Simulation summary

HSE gives a monoclinic germanium dioxide(001) slab (C2/m, No. 12) (10.6 Å thick layer) an ionization energy of 9.63 eV.
HSE gives an orthorhombic InAl2NP2(100) slab (Imm2, No. 44) (9.4 Å thick layer) a surface formation energy of 0.96 J m-2.
rVV10 predicts that an atomically thin sheet of monoclinic TiSnSe4 (C2/m, No. 12) (2-layer-thick film) has an E_vac − EF of 5.90 eV.
optB86b-vdW predicts that V_Pt (q = 0) (11-fold site) in monoclinic Pt5NiGeSi2 (Cm, No. 8) (27-atom host supercell, chemical potentials taken from the elemental phases) (remark: doubtful: it includes the strain energy of another functional's geometry) has an E_form of 0.60 eV.
PBEsol+DMFT predicts that Bi_Co in full-Heusler MnCo2Sn (1 out of 16) has a largest long-lived d-shell local moment in the paramagnetic state of 3.609 Bohr magnetons and a maximum instantaneous local moment of a d shell of 3.746 Bohr magnetons.
HSE06+D3(BJ) gives O_i (q = 0) in trigonal Hf2Zr2TaS10 (P-3m1, No. 164) (45-atom supercell) an electronic DOS in a window of about ±0.4 eV centered on the Fermi energy of 0.169 states/eV per atom.
r²SCAN predicts that a tetragonal Y5Sc4Rh4(101) slab (I4/m, No. 87) (11.8 Å thick layer) has an E_vac − EF of 3.06 eV.
GGA-PBEsol gives tetragonal Sc5CoZn4 (P4/mmm, No. 123) an electronic DOS in a window of about ±0.4 eV centered on the Fermi energy of 0.802 states/eV per atom and a largest on-site spin moment of 0.000 Bohr magnetons.
PET-MAD-S 1.6 (machine-learned potential) predicts that C_S in trigonal Pd2InS3 (P-3m1, No. 164) (1 out of 18) has a substitution energy E_sub of 3.89 eV.
HISS predicts that the (110) surface of ScInZnSe3 (Cmcm) (7.5 Å film) has an electron affinity (EA) of 3.06 eV.
HISS predicts that Ta (Fd-3m) has an atomic volume of 18.5 Å³/atom. When Ta (P-421m) is measured, the volume is 18.34 Å³/atom (diffraction).
r²SCAN gives tetragonal CrPd2Au (P4/mmm, No. 123) a magnetic moment per atom of 0.92 μB/atom.
HSE gives Cl substituting for O (site 1 of 3) in CdGa2O4 (Ama2) (1 in 24) a calculated largest energy gap near the Fermi level of 2.636 eV and a calculated E_gap (HOMO-LUMO) of 0.000 eV. As measured, undoped CdGa2O4 (Fd-3m) has a band gap of 3.5 eV (powder, diffuse reflectance).
r²SCAN predicts that tetragonal Y4ScAg5 (P4/mmm, No. 123) has an atomic volume of 23.0 Å³/atom.
GGA-PBEsol predicts that As_Sn (site 1 of 4) in monoclinic Sn2Si3 (Cm, No. 8) (1 out of 12) has a substitution energy E_sub of 0.40 eV.
r2SCAN+rVV10 predicts that V_Se (q = 0) in trigonal nickel selenide (P-3m1, No. 164) (36-atom supercell) has an electronic DOS in a window of about ±0.4 eV centered on the Fermi energy of 0.819 states/eV per atom.
HSE gives a rhombohedral LaPdAg2In4(10-10) slab (R-3m, No. 166) (5.4 Å thick layer) (remark: doubtful: it includes the strain energy of another functional's geometry) a surface formation energy of 0.77 J m-2.
r2SCAN+SOC gives V_Pd (q = 0) (site 2 of 5) in tetragonal NbPd14Au (P4/mmm, No. 123) (32-atom supercell) an electronic DOS in a window of about ±0.4 eV centered on the Fermi energy of 1.038 states/eV per atom.
r²SCAN predicts that rhombohedral BaSrCa2Zr2Ti2O12 (R3m, No. 160) has an atomic volume of 13.2 Å³/atom.
EAM (force field) predicts that a trigonal Ag3Cu2Al3(11-20) slab (P3m1, No. 156) (4.3 Å thick layer) has a surface formation energy of 1.26 J m-2.
r2SCAN+rVV10 predicts that a β-nickel pyrophosphate(110) slab (14.9 Å thick layer) (remark: not the ground state; doubtful: it includes the strain energy of another functional's geometry) has a surface formation energy of 0.79 J m-2.
HSE gives a hexagonal Sc6Sn2Si(10-10) slab (P-62m, No. 189) (19.9 Å thick layer) (remark: doubtful: it includes the strain energy of another functional's geometry) a surface formation energy of 1.38 J m-2.
SevenNet-0 (machine-learned potential) gives hexagonal MgMnZn4Se6 (P-6, No. 174) an atomic volume of 23.2 Å³/atom.
r²SCAN predicts that orthorhombic YbAuIn2 (Cmcm, No. 63) has a compression modulus of 71 GPa.
GW (G₀W₀@r2SCAN) predicts that orthorhombic Ba2CaPbTi4O12 (Fmm2, No. 42) has a calculated band gap Eg of 4.04 eV.
HSE predicts that Mg_Zn in hexagonal LaZnIn (P6_3mc, No. 186) (1 out of 8) has an electronic DOS in a window of about ±0.4 eV centered on the Fermi energy of 0.203 states/eV per atom.
r²SCAN gives Ga_B in hexagonal ZrFe3B2 (P6/mmm, No. 191) (1 out of 12) an electronic DOS in a window of about ±0.4 eV centered on the Fermi energy of 0.649 states/eV per atom, a spin polarisation in the vicinity of the Fermi level of -46.45 %, a net spin magnetic moment per cell of 20.72 Bohr magnetons and a largest on-site spin moment of 1.547 Bohr magnetons.
HSE gives a monoclinic MgGa5(110) slab (C2/m, No. 12) (3.7 Å thick layer) (remark: doubtful: it includes the strain energy of another functional's geometry) a surface formation energy of 0.71 J m-2.
r2SCAN+D3(BJ) predicts that an alpha-uranium trioxide(10-10) slab (P-3m1, No. 164) (9.8 Å thick layer) has an electron affinity (EA) of 5.64 eV.
GGA-PBEsol predicts that CsCuSe (Cmcm) has a calculated band gap Eg of 1.47 eV.
r²SCAN predicts that triclinic KMgSbBr5Cl (P1, No. 1) (remark: doubtful) has a conduction-band effective mass of 1.10 m₀.
EAM (force field) predicts that orthorhombic Au3Cu2 (Fmmm, No. 69) has a Hill shear modulus of 34.73 GPa, an E_VRH of 96.01 GPa, a C11 of 198.3 GPa, a C12 of 103.5 GPa, a C13 of 126.7 GPa and a C33 of 135.8 GPa.